First-principles data

Compound & Space group & System & Method & Remark & Result & experimental value \\
\hline
tetragonal Cd₅STe₄ & No. 139 & at 1.5 gigapascals & r²SCAN+rVV10 & - & theoretical band gap 0.0 eV & - \\
tetragonal AlGaScN₃ & No. 107 & - & DFT (PBE) & - & lattice parameter along the a axis 3.079 Å; c-axis length 12.73 Å; density ρ 5.055 g/cc; mean NN distance 2.043 Å; smallest first-neighbour distance of scandium 2.179 Å; longest Sc–neighbour distance in the first coordination sphere 2.220 Å & - \\
rock-salt InP & Fm-3m & - & DFT (PBE) & - & bulk modulus B0 74 GPa & bulk modulus 130 GPa (6-coordinate, high-pressure phase) \\
hexagonal NbTaP₂ & No. 174 & - & DFT (PBE) & - & atomic volume 18 Å³/atom & - \\
molybdenum (Mo) & - & - & MS2 & doubtful: it includes the strain energy of another functional's geometry & E − E_fcc -458.6 meV per atom & - \\
pilsenite (Bi₄Te₃) & - & +3% biaxial (0001) strain at constant perpendicular cell length & DFT (PBE) & - & theoretical band gap 0.0 eV & - \\
trigonal Ta₃WSe₆Te₂ & No. 156 & - & DFT (r2SCAN) & doubtful: it includes the strain energy of another functional's geometry & formation energy per atom -0.7 eV atom⁻¹ & - \\
CaF2-type cobalt disilicide & - & biaxially strained by -1% in the (001) plane & PW91 & - & atomic volume 13 Å³/atom & unstrained CoSi2 (Fm-3m): volume 12.87 Å³/atom (diffraction) \\
monoclinic VHfO₄ & No. 7 & biaxially strained by -3% in the (001) plane & DFT (PBEsol) & - & density of states within about 0.4 eV of the Fermi energy 0.348 states/eV per atom; spin polarization near the Fermi level 93.58 %; largest local magnetic moment (spin contribution) 0.968 μ_B; energy difference ΔE with respect to the unstrained lattice 22.93 meV per atom; mean biaxial stress (tension positive) -11.76 GPa & - \\
rhombohedral Ga₇N₂P₅ & No. 160 & - & DFT-LDA & - & theoretical band gap 0.0 eV & - \\
rhombohedral Ti₄ZrN₅ & No. 166 & - & GFN1-xTB (tight binding) & without LO-TO splitting & maximum zone-center phonon frequency (no LO-TO splitting) 491 cm-1 & - \\
InAlPSb & Pmm2 & -1.2% uniaxial strain along [001] & PBEsol+D3(BJ) & - & energy difference ΔE with respect to the unstrained lattice 0.542 meV per atom; σ_uniaxial (tensile > 0) -0.611 GPa & - \\
rock-salt LuS & Fm-3m & - & SevenNet-l3i5 (machine-learned potential) & - & atomic volume 19 Å³/atom & volume 18.85 Å³/atom (diffraction) \\
orthorhombic SnPb₂SSe₂ & No. 71 & - & PET-OMat-S (machine-learned potential) & - & atomic volume 28 Å³/atom & - \\
molybdenum sulfide selenide (MoSeS) & - & 2D sheet & DFT (PBE) & doubtful & ionization potential 5.5 eV & - \\
hexagonal HfSiC₂ & No. 186 & - & HSE06@PBE & - & theoretical band gap 1.9 eV & - \\
rhombohedral Bi2Se3 & R-3m & - & PET-OMat-S+D3(BJ) (machine-learned potential) & - & atomic volume 28 Å³/atom & volume 28.38 Å³/atom (diffraction) \\
AlB2N3 & R32 & - & rVV10 & - & me* 0.82 m₀ & - \\
orthorhombic Sn₃SiO₈ & No. 65 & - & PBE0 & - & theoretical minimum direct band gap 3.777 eV & - \\
triclinic In₂PO₅ & No. 2 & -1.5% biaxial (001) strain at constant perpendicular cell length & DFT (PBEsol) & - & me* 0.64 m₀ & - \\
trigonal Al₆P₅As & No. 156 & biaxially strained by +2% in the (0001) plane & DFT-LDA & - & energy difference ΔE with respect to the unstrained lattice 9.406 meV per atom; mean biaxial stress (tension positive) 3.600 GPa & - \\
trigonal In₄Te₂SeS & No. 156 & - & SevenNet-l3i5+D3(BJ) (machine-learned potential) & - & formation energy per atom -0.4 eV atom⁻¹ & - \\
cubic RhAl₃N & No. 221 & - & DFT (PBEsol) & - & density of states within about 0.2 eV of the Fermi energy 0.280 states/eV per atom & - \\
2H-indium arsenide & - & biaxially strained by -1% in the (0001) plane & hybrid DFT (HSE06) & - & theoretical minimum direct band gap 0.530 eV & InAs (wurtzite, P63mc): band gap 0.44 eV (nanostructure, 300 K, polarized photocurrent spectroscopy) \\